Simulation summary

Q: What does GGA-PBE give for Na3In2Cl5 [C2/m]?
A: The theoretical Eg is 2.8 eV.

Q: What does LDA (VWN) give for niobium (Nb)?
A: The theoretical Eg is 0.0 eV.
As measured, it has a band gap of 0 eV (a metal, no gap).

Task: estimate the GGA-PBE result for C16 Zr2Ni [I4/mcm, #140] (-1.6% biaxial strain in the (001) plane).
Answer: theoretical Eg 0.0 eV
In the lab, unstrained Zr2Ni (I4/mcm) shows a band gap of 0 eV (a metal, no gap).

Q: What does PBE0 give for ordered In0.5Ga0.5N [P3m1, #156]?
A: The theoretical Eg is 2.1 eV.
As measured, In0.5Ga0.5N (alloy, wurtzite, P63mc) has a band gap of 1.75 eV (film, 295 K, optical absorption).

Q: What does GGA-PBE give for Ti3Nb2C2N3 [R3m, #160] (+1.5% biaxial strain in the (0001) plane)?
A: The theoretical Eg is 0.0 eV.

Q: What does HSE06@PBE give for c-boron phosphide?
A: The theoretical Eg is 2.0 eV.
As measured, BP (F-43m) has a band gap of 2.0 eV (298 K).

Q: What does LAK give for clausthalite (lead selenide) (+0.5% biaxial strain in the (111) plane)?
A: The theoretical Eg is 1.1 eV.
When unstrained PbSe (Fm-3m) is measured, the band gap is 0.28 eV (300 K, direct).

Task: estimate the r²SCAN result for orthorhombic tridymite (SiO2) [C2221] (-0.5% uniaxial strain along [100]).
Answer: theoretical Eg 6.2 eV
Measurements on unstrained SiO2 (amorphous, fused silica) find a band gap of 8.9 eV.

Task: estimate the PBE+D3(BJ) result for Cd6S3SeTe2 [P3m1] (+0.75% uniaxial strain along [11-20]).
Answer: theoretical Eg 0.0 eV

Q: What does GW (G0W0 from PBEsol) give for ScAlN2 [P4/mmm]?
A: The theoretical Eg is 1.8 eV.

Task: estimate the GW (G0W0 from PBE) result for cubic strontium titanate (-1% biaxial strain in the (001) plane).
Answer: theoretical Eg 3.2 eV
As measured, unstrained SrTiO3 (perovskite, Pm-3m) has a band gap of 3.26 eV.

Q: What does HSE06+D3(BJ)-ATM give for In2GaAlS6 [R3] (R3 order with 100% unlike pairs)?
A: The theoretical Eg is 2.0 eV.

Task: estimate the GGA-PBEsol result for In2AlP3 [P3m1].
Answer: theoretical Eg 1.2 eV

Q: What does PBE0@PBE give for RbH8InN4 [P4/n] (+1.5% biaxial strain in the (001) plane)?
A: The theoretical Eg is 4.5 eV.

Task: estimate the r²SCAN result for cubic perovskite RbMgF3 [Pm-3m].
Answer: theoretical Eg 8.3 eV

Q: What does PBE0 give for Ti3Se2O4 [C2, #5]?
A: The theoretical Eg is 3.1 eV.

Task: estimate the DFT-LDA result for NbW4GeSi9 [I4mm, #107].
Answer: theoretical Eg 0.0 eV

Q: What does GFN1-xTB (tight binding) give for ordered Mo0.25W0.75S2 [Imm2, #44] (-0.8% biaxial strain in the (001) plane)?
A: The theoretical Eg is 1.5 eV.
Experimentally, Mo0.25W0.75S2 (alloy, P63/mmc) has an optical gap of 1.9 eV (1 layer, reflectance contrast at room temperature).

Q: What does HSE06@PBE give for ordered In0.5Ga0.5Se [P63mc, #186]?
A: The theoretical Eg is 1.1 eV.

Q: What does GW (G0W0 from PBE) give for indium niobate (InNbO4) [P-4m2, #115]?
A: The theoretical Eg is 3.0 eV.

Q: What does DFT-LDA give for ordered Ga0.375Al0.625N [P3m1, #156] (P3m1 order with 38% unlike pairs)?
A: The theoretical Eg is 3.2 eV.

Q: What does GGA-PBEsol give for LaNiSi [I41md, #109] (-1.5% biaxial strain in the (001) plane)?
A: The theoretical Eg is 0.0 eV.
Experimentally, unstrained LaNiSi (I41md) has a band gap of 0 eV (a metal, no gap).

Q: What does GGA-PBEsol give for CoAgAl [I4mm, #107]?
A: The theoretical Eg is 0.0 eV.

Task: estimate the GGA-PBE result for IrCo4Al7 [Pmmm, #47].
Answer: theoretical Eg 0.0 eV

Q: What does rVV10 give for ZrGeSi4N8 [Pm]?
A: The theoretical Eg is 2.5 eV.

Task: estimate the r2SCANh result for alpha-quartz GeO2 [P3221].
Answer: theoretical Eg 5.1 eV
As measured, it has a band gap of 6.6 eV (hexagonal, quartz type).

Task: estimate the rVV10 result for WMoSSe3 [P3m1, #156].
Answer: theoretical Eg 0.7 eV

Task: estimate the GW (G0W0 from PBE) result for ordered GeS0.25Se0.75 [Pm, #6].
Answer: theoretical Eg 1.0 eV
Experiment gives GeS0.25Se0.75 (alloy, Pnma) a band gap of 1.27 eV (nanostructure, diffuse reflectance).

Task: estimate the HSE06@PBE result for ordered SnS1.5Se0.5 [P3m1, #156] (-1.2% biaxial strain in the (0001) plane).
Answer: theoretical Eg 1.2 eV

Q: What does PBE+D3(BJ) give for ordered Cs0.5Na0.5F [R-3m, #166]?
A: The theoretical Eg is 5.5 eV.

Task: estimate the MS2 result for NaMnH3 [Pm-3m, #221] (-1.5% biaxial strain in the (111) plane) (remark: not the ground state).
Answer: theoretical Eg 1.1 eV

Q: What does GGA-PBEsol give for ZrO2 [P42/nmc] (+3% uniaxial strain along [110])?
A: The theoretical Eg is 3.7 eV.
In experiments on unstrained ZrO2 (tetragonal, P42/nmc), the band gap is 5.8 eV.